{"compound": "trigonal As1 Cs1 Ga1 H1", "space_group": "No. 156", "method": "DFT-r2SCAN", "volume per atom [A^3/atom]": 25}
{"compound": "AgGaP2Se2S4", "space_group": "P1", "method": "HSE06+D3(BJ)", "hole conductivity effective mass (directional harmonic mean) [m₀]": 0.688, "G_Hill [GPa]": 20.77, "Hill-averaged Young's modulus [GPa]": 52.64, "maximum zone-centre phonon frequency ω_max of the modelled cell [1/cm]": 579.8, "alloy formation enthalpy from the C2 parent compounds AgGaP2S6 and AgGaP2Se6 [meV per atom]": 3.238, "isotropic Poisson ratio (VRH)": 0.267}
{"compound": "Rb2CdGeSe4", "space_group": "I-42m", "method": "r2SCAN+D3(BJ)", "hole conductivity effective mass (directional harmonic mean) [m₀]": 0.691}
{"compound": "rhombohedral Co3 Nb1 Ni1 Rh1", "space_group": "No. 160", "method": "DFT-r2SCAN", "calculated band-gap energy [eV]": 0.0}
{"compound": "Cs2TeCl4I2", "space_group": "I4/mmm", "method": "DFT-PBEsol", "orientationally averaged electronic relative permittivity εr,∞": 4.356, "mean long-wavelength refractive index": 2.087}
{"compound": "trigonal ordered Sn0.375Ge0.25Si0.375", "space_group": "No. 156", "method": "HISS", "c33 [GPa]": 167.2, "c44 [GPa]": 38.50, "isotropic Poisson ratio (VRH)": 0.242, "calculated Vickers hardness (empirical relation) [GPa]": 6.399, "polycrystalline longitudinal elastic wave velocity vl [km/s]": 5.117, "transverse acoustic velocity vT in polycrystalline form [km/s]": 2.983}
{"compound": "hexagonal Hf2S (dihafnium sulfide)", "space_group": "No. 194", "system": "-0.75% biaxial strain in the (0001) plane", "method": "MS-B86bl", "volume per atom [A^3/atom]": 19}
{"compound": "Heusler TiFe2Sn", "space_group": "No. 225", "experimental value": "volume 13.96 Å³/atom (diffraction)", "method": "MACE-MPA-0 (machine-learned potential)", "volume per atom [A^3/atom]": 14}
{"compound": "orthorhombic Co1 Mn1 Ni4", "space_group": "No. 25", "system": "at 5 GPa", "method": "DFT-r2SCAN", "remark": "without LO-TO splitting", "highest phonon wavenumber at q = 0 (without LO–TO splitting) [1/cm]": 292}
{"compound": "rhombohedral NaH3N3C3O3Cl", "space_group": "No. 160", "system": "-1.5% biaxial strain in the (0001) plane", "method": "DFT-HSE06", "calculated minimum vertical band gap [eV]": 6.528}
{"compound": "hexagonal Al3 Pd2 Ru1 Zr3", "space_group": "No. 189", "method": "DFT-r2SCAN", "calculated band-gap energy [eV]": 0.0}
{"compound": "2H-carborundum", "system": "+1.6% uniaxial strain along [1-100]", "experimental value": "unstrained SiC (P63mc): volume 10.34 Å³/atom (diffraction)", "method": "DFT-r2SCAN", "volume per atom [A^3/atom]": 10}